According to DFT-PBEsol, the point defect $\mathrm{Va_{Zn}}^{×}$ (site 2 of 6) in Zn$_{3}$S$_{2}$Se (space group P3m1) (relative to the pure elements, supercell of 36 atoms) has a formation energy of 3.59 eV.
According to PBE+D3(BJ), a (10$\bar{1}$0)-oriented surface of wurtzite GaSb (7.5 Å thin film) has an ionization energy of 4.52 eV. Experiment gives GaSb (F-43m) an ionisation energy of 4.76 eV.
According to rev-vdW-DF2, a 2D sheet of α-GeSe (2 ML) has an ionization energy of 4.71 eV. Experimentally, GeSe (orthorhombic (GeS-type, Pnma)) has an ionisation energy of 5.47 eV (photoemission).
According to LAK, a 2D sheet of CdCl$_{2}$ (space group R$\bar{3}$m) (2 ML) has an ionization energy of 8.50 eV.
At the PBE+D3(BJ) level, a sheet of WTe2 (space group Pmn21) (1 layer) shows a density of states within about 0.2 eV of the Fermi level of 0.175 states/eV per atom.
At the DFT-PBEsol level, a (11$\bar{2}$0)-oriented surface of SnGe$_{4}$C (space group P3m1) (3.9 Å thin film) shows a calculated band gap of 0.00 eV.
According to DFT-PBEsol, the (111) surface of L12 MnPt3 (space group Pm-3m) (6.7 Å film) has a work function of 5.39 eV.
At the DFT-PBEsol level, the point defect $\mathrm{O_{N}}$ (next to 1 Al and 3 Ga) in Ga$_{3}$AlN$_{3}$P (space group P3m1) (1 of 12 replaced) shows a substitution energy of -0.94 eV.
According to DFT-PBEsol, ordered Ta$_{0.5}$Nb$_{0.5}$N (space group C2) (remark: doubtful: it includes the strain energy of another functional's geometry) has a formation energy of -1.31 eV per atom.
At the DFT-PBE level, a (110)-oriented surface of Ru$_{2}$CoSn (space group Fm$\bar{3}$m) (4.3 Å thin film) shows a density of states within about 0.2 eV of the Fermi level of 1.529 states/eV per atom, a spin polarisation near the Fermi level of -3.56 % and a largest spin moment on one atom of 1.560 μB.
At the PET-OMat-S (machine-learned potential) level, a (11$\bar{2}$0)-oriented surface of Ag$_{2}$Cu$_{3}$Cl$_{4}$Br (space group R3m) (7.9 Å thin film) shows a surface energy of -0.02 J/m².
At the DFT-PBE level, P substituting for C in Si2CGe (space group R3m) (1 in 7) shows a density of states within about 0.4 eV of the Fermi level of 0.222 states/eV per atom.
According to DFT-PBE, a (010)-oriented surface of ZrGeO$_{4}$ (space group Cmmm) (16.7 Å thin film) has an ionization energy of 7.11 eV.
According to DFT-PBE, a (001)-oriented surface of Fe$_{3}$Ni$_{4}$ (space group C2/m) (5.8 Å thin film) has a work function of 4.60 eV.
At the rSCAN level, zinc-blende Si$_{0.5}$Ge$_{0.5}$ shows a bulk modulus of 85 GPa.
At the DFT-PBE level, In4AlSb2As3 (space group C2) shows an energy of mixing from In4AlSb5 and In4AlAs5 in the I-4 structure of 13.34 meV/atom.
According to DFT (LDA), a (11$\bar{2}$0)-oriented surface of ordered ZnS$_{0.5}$Se$_{0.5}$ (space group R3m) (7.9 Å thin film) has an electron affinity of 3.56 eV.
According to DFT-PBEsol, Ge substituting for Al (site 1 of 2) in dhcp Al (space group P63/mmc) (under +2% of biaxial strain in the (0001) plane, 1 in 36) has a substitution energy of 0.32 eV.
At the PBE+D3(BJ) level, In2Ga2SSe3 (space group P3m1) shows a shear modulus (Hill average) of 16.22 GPa, a Young's modulus (Hill average) of 41.07 GPa, an elastic constant C11 of 75.34 GPa and an elastic constant C12 of 22.40 GPa.
At the BLYP+D3 level, CsSbO2 (space group C2/c) (remark: doubtful: it relaxed to a cell whose proportions differ from the given one's by over 8%) shows a volume of 25.7 Å³ per atom.
At the Stillinger-Weber (force field) level, ordered HgSe$_{0.25}$Te$_{0.75}$ (space group Fmm2) shows a volume of 32.2 Å³ per atom.
At the PET-MAD-S 1.6 (machine-learned potential) level, the (11-20) surface of In4AlP5 (space group R3m) (4.1 Å film) shows a surface energy of 0.62 J/m².
According to DFT (LDA), zinc-blende AlAs (space group F-43m) has a volume of 22.4 Å³ per atom. When it is measured, the volume is 22.67 Å³/atom (diffraction).
At the DFT-PBE level, Hf$_{3}$Si$_{3}$N$_{8}$ (space group Imm2) (remark: doubtful: it includes the strain energy of another functional's geometry) shows a formation energy of -0.97 eV per atom.
According to PBE+D3, Mg2CdZnO4 (space group P3m1) has an electron effective mass of 0.23 electron masses.
At the DFT-PBEsol level, a (0001)-cut slab of Co (ca. 10 Å thick, outermost cobalt exchanged for copper) shows a magnetic moment of 0.99 μB per atom.
According to LAK, the point defect $\mathrm{Va_{Al}}^{×}$ (next to 6 Al and 6 Co) in Co$_{2}$Al$_{5}$ (space group P6$_{3}$/mmc) (28 atoms per supercell) has a density of states within about 0.4 eV of the Fermi level of 0.414 states/eV per atom.
At the DFT-PBE level, LaLuO$_{3}$ (space group P3m1) shows a lowest optical phonon at the zone centre (negative if imaginary) of 93.94 cm⁻¹, a mean electronic relative permittivity of 4.498, a long-wavelength refractive index (mean over directions) of 2.121 and a birefringence (extraordinary less ordinary index) of -0.043.
According to r2SCAN+rVV10, the point defect $\mathrm{Fe_{Zn}}$ in hexagonal ZnIn$_{2}$S$_{4}$ (space group P6$_{3}$mc) (1 of 6 replaced) (remark: doubtful: the moment doesn't fit the electron count, so bands are partly filled on this k-mesh) has a net spin moment of the cell of 4.13 μB and a largest spin moment on one atom of 3.456 μB.
At the r2SCAN+rVV10 level, a neutral Pt-on-S antisite in Pt3S2Se4 (space group C2/m) (27-atom cell) shows a density of states within about 0.4 eV of the Fermi level of 0.188 states/eV per atom.
According to DFT-PBE, a (110)-oriented surface of CdTe (9.2 Å thin film) has an electron affinity of 3.70 eV. Measurements on CdTe (zinc blende, F-43m) find an electron affinity of 4.3 eV.
According to HSE03, a (11$\bar{2}$0)-oriented surface of ScInO$_{3}$ (space group R3c) (10.8 Å thin film) has an electron affinity of 4.11 eV.